Calculated properties

Sr5Sb3O12 [P-1], -0.8% uniaxial strain along [010]; PBE; largest Sr–ligand distance in the first coordination shell: 3.097 Å; avg. transverse strain ε_T: 0.247 %
PdNiSi₂ [P2₁/m]; LDA; D(E) averaged from about 0.2 eV below to about 0.2 eV above E_F: 0.328 states/eV per atom
2H-silicon carbide [P6₃mc], -1% biaxial strain in the (11-20) plane; MACE-MPA-0 (machine-learned potential); wavenumber of the lowest-lying optical phonon at the Brillouin zone centre (negative if imaginary): 258.0 cm⁻¹
LaGaGe [P-6m2]; PBE (remark: doubtful); D(E) averaged from about 0.2 eV below to about 0.2 eV above E_F: 0.272 states/eV per atom
LiBiPb2O6 [P4/mmm]; MACE-MPA-0 (machine-learned potential); formation energy per atom: -1.0 eV per atom
Mo₄Se₃Te₅ [Pm]; LDA (remark: doubtful: the average over energy may be far from the value at the Fermi level itself, and can even change the other way); D(E) averaged from about 0.4 eV below to about 0.4 eV above E_F: 0.344 states/eV per atom
GeSn₂N₄ [P2₁/m], -1.5% uniaxial strain along [001]; r2SCAN; cell volume per atom: 15 Å³/atom
Ga₅Al₃As₄Sb₄ [Cm], +2% uniaxial strain along [100]; LDA; largest Sb–ligand distance in the first coordination shell: 2.675 Å; avg. transverse strain ε_T: -0.436 %
Ge2ZrTiO8 [P2], +1.5% biaxial strain in the (001) plane; r2SCAN; cell volume per atom: 12 Å³/atom
zinc-blende CdTe [F-43m], -1% biaxial strain in the (111) plane; bond-order (force field) (remark: without LO-TO splitting); highest phonon wavenumber at q = 0 (without LO–TO splitting): 187 cm⁻¹; vs experimental value: unstrained CdTe (F-43m): highest zone-centre phonon 141 cm⁻¹ (Raman scattering)
In₇Sb₅As₂ [R3m]; PET-OMAD-S (machine-learned potential); Hill-averaged shear modulus G_H: 20.92 GPa; Young's modulus E in the Hill approximation: 54.08 GPa; stiffness matrix element C11: 74.69 GPa; stiffness matrix element C12: 26.60 GPa; stiffness matrix element C13: 26.85 GPa; stiffness matrix element C33: 81.31 GPa
Al₂AsSb [R3m], +2% biaxial strain in the (11-20) plane, other dimensions held; PBE; wavenumber of the lowest-lying optical phonon at the Brillouin zone centre (negative if imaginary): 63.09 cm⁻¹
Al₃As₂Sb [P3m1]; LDA; cell volume per atom: 24 Å³/atom
zinc orthostannate [Pbam]; PBE (remark: doubtful); static k value: 19
Ga2InN3 [R3], +1.6% uniaxial strain along [0001], other dimensions held; r2SCAN; CBM effective mass: 0.11 m₀
H₂SeO₄ [P2₁2₁2₁], -0.5% uniaxial strain along [010]; HSE06@PBE; calculated E_g: 5.7 eV
cubic lead hafnate [Pm3̄m]; PBEsol; Hill-averaged shear modulus G_H: 90.86 GPa; Young's modulus E in the Hill approximation: 233.3 GPa; stiffness matrix element C11: 359.1 GPa; stiffness matrix element C12: 90.18 GPa; stiffness matrix element C44: 69.56 GPa
Sr2TiSnO6 [Pmm2], at 2.5 GPa; r2SCAN+D3(BJ)-ATM (remark: doubtful); hole effective mass m_h* harmonically averaged over directions: 1.120 m₀
Ga₂SbBr [Cm]; PET-OMAD-S+D3(BJ) (machine-learned potential); formation energy per atom: -0.2 eV per atom
cobalt phosphorus trisulfide [C2/m]; HSE06; total magnetic moment per atom: 0.2 Bohr magnetons per atom
tetragonal PbTiO3 [P4mm], +1% biaxial strain in the (001) plane; r2SCAN; cell volume per atom: 13 Å³/atom; vs experimental value: unstrained PbTiO3 (P4mm): volume 12.68 Å³/atom (298 K, diffraction)
YScIn₂N₄ [Fmmm]; PET-OMat-S (machine-learned potential); formation energy per atom: -0.8 eV per atom
W₂Se₃Te [P3m1]; HSE06@PBE; calculated lowest direct band-gap energy E_dir: 1.696 eV
Hf₂CN [R3̄m], -3% biaxial strain in the (0001) plane, other dimensions held; PBEsol (remark: doubtful); ΔE vs. the undeformed cell: 47.58 meV/atom
IrGe [Pnma], -0.5% biaxial strain in the (001) plane; PET-OMat-S (machine-learned potential); cell volume per atom: 16 Å³/atom; vs experimental value: unstrained IrGe (Pnma): volume 15.37 Å³/atom (diffraction)
Nb₄PtZn [C2/m]; PBE+rVV10L; D(E) averaged from about 0.2 eV below to about 0.2 eV above E_F: 0.857 states/eV per atom
In3AlSb3As [Pmmm], -0.8% uniaxial strain along [100]; PBEsol; D(E) averaged from about 0.2 eV below to about 0.2 eV above E_F: 0.484 states/eV per atom
GaAl₃P₂N₆ [P3m1]; PET-MAD-S 1.6 (machine-learned potential); cell volume per atom: 11 Å³/atom
In₂Ga₂SSe₃ [P3m1], +2% biaxial strain in the (0001) plane; SCAN; CBM effective mass: 0.13 m₀
ScAl₂N₃ [Cm], -1.2% uniaxial strain along [100]; PBE; calculated E_g: 3.4 eV
Ti₂SeS [Pmm2], +1.2% biaxial strain in the (010) plane; PBE (remark: doubtful); D(E) averaged from about 0.2 eV below to about 0.2 eV above E_F: 0.236 states/eV per atom
Ti₃Cr₃Al₂C₄ [P3m1]; PET-OMat-S (machine-learned potential) (remark: without LO-TO splitting); highest phonon wavenumber at q = 0 (without LO–TO splitting): 660 cm⁻¹